Crystal	Space group	Case	Theory	Remark	Result	measured
zirconium platinum antimonide (Zr3Pt4Sb4)	I-42m	-	HISS	-	volume 22.7 Å3/atom	-
Cd2ZnSSe2	P3m1	-	r2SCAN meta-GGA	-	lattice parameter a 4.156 Å; c lattice constant 10.26 Å; density ρ 5.198 g/cm³; avg. NN distance rNN 2.491 Å	-
barium lanthanum silver sulfide (BaLaAgS3)	Cmcm	+1.5% [001] uniaxial strain	r²SCAN+SOC	-	volume 26.6 Å3/atom	-
zinc germanide (ZnGe)	C2/m	-	PET-OMat-S (machine-learned potential)	-	E_f 0.13 eV per atom	-
manganese telluride (MnTe)	P4_2/mnm	-	SevenNet-0 (machine-learned potential)	not the ground state	volume 33.6 Å3/atom	MnTe (P63/mmc): volume 25.70 Å³/atom (300 K, diffraction)
ordered Sr0.5Ca0.5S0.5Se0.5	R3m	-	TASK	-	theoretical bandgap energy 3.65 eV	-
TiW2Pt2Al3 intermetallic	P4mm	-	r²SCAN+SOC	-	E_f -0.43 eV per atom	-
ordered Sn0.25Ge0.25Si0.5O2	P2/m	-	PET-OMAD-S (machine-learned potential)	-	bulk modulus B0 246 GPa	-